Calculated properties

SrCaSn [Pnma] by DFT-r2SCAN => ΔE_f -0.81 eV per atom
V2Al [Fmmm] by DFT-r2SCAN => ΔE_f -0.18 eV per atom
LaPt₆B₂ [R3̄m] by DFT-r2SCAN => ΔE_f -0.73 eV per atom
Th₄CS₃ [Cmmm] by DFT-r2SCAN => ΔE_f -1.69 eV per atom
LiTlHPO3 [C2] by HSE06+D3 => ΔE_f -1.74 eV per atom
Rb₂LiFeF₆ [Fm3̄m] by r2SCAN+U => ΔE_f -2.98 eV per atom
GaSbO₄·H₂O [P1̄] by DFT-r2SCAN => ΔE_f -1.37 eV per atom
orthorhombic SiSe₂ by rev-vdW-DF2 => ΔE_f -0.37 eV per atom; vs measured: formation enthalpy -180 kJ/mol (298 K, thermochemical tables)
Mn₂Co₃Si [P3̄m1] by DFT-r2SCAN => ΔE_f -0.37 eV per atom
MgBeTe2 [I-42d] by r2SCAN+U => ΔE_f -0.72 eV per atom
Ti6ON2 [P-31m] by DFT-r2SCAN => ΔE_f -1.62 eV per atom
LiCaMgSiN₃ [C2/m] by DFT-r2SCAN => ΔE_f -1.20 eV per atom
Zn2HfO4 [P4322] by DFT-r2SCAN => ΔE_f -2.49 eV per atom
GeAs₄Te₇ [P3̄m1] by rev-vdW-DF2 => ΔE_f -0.02 eV per atom
PbAc₂I₂ [R3̄m] by r2SCAN+rVV10 => ΔE_f -1.37 eV per atom
AgMg₂InSe₄ [Pmn2₁] by r2SCAN+rVV10 => ΔE_f -0.97 eV per atom
Hg₂CdTeSe₂ [Cmc2₁] by r2SCAN+rVV10 => ΔE_f -0.34 eV per atom
SrO₃ [Aea2] by DFT-r2SCAN => ΔE_f -1.51 eV per atom
Mg₂Pt₃O₈ [R3̄m] by DFT-r2SCAN => ΔE_f -1.34 eV per atom
AgHg₂AlTe₄ [I4̄] by r2SCAN+rVV10 => ΔE_f -0.27 eV per atom
SbI [C2/m] by r2SCAN+rVV10 => ΔE_f -0.21 eV per atom
Cs₂VF₅ [P4/mmm] by r2SCANh => ΔE_f -3.34 eV per atom
La2MgMnO6 [R-3] by DFT-HSE06 => ΔE_f -2.95 eV per atom
Mn₂Fe₃Al [Cmmm] by DFT-r2SCAN => ΔE_f -0.08 eV per atom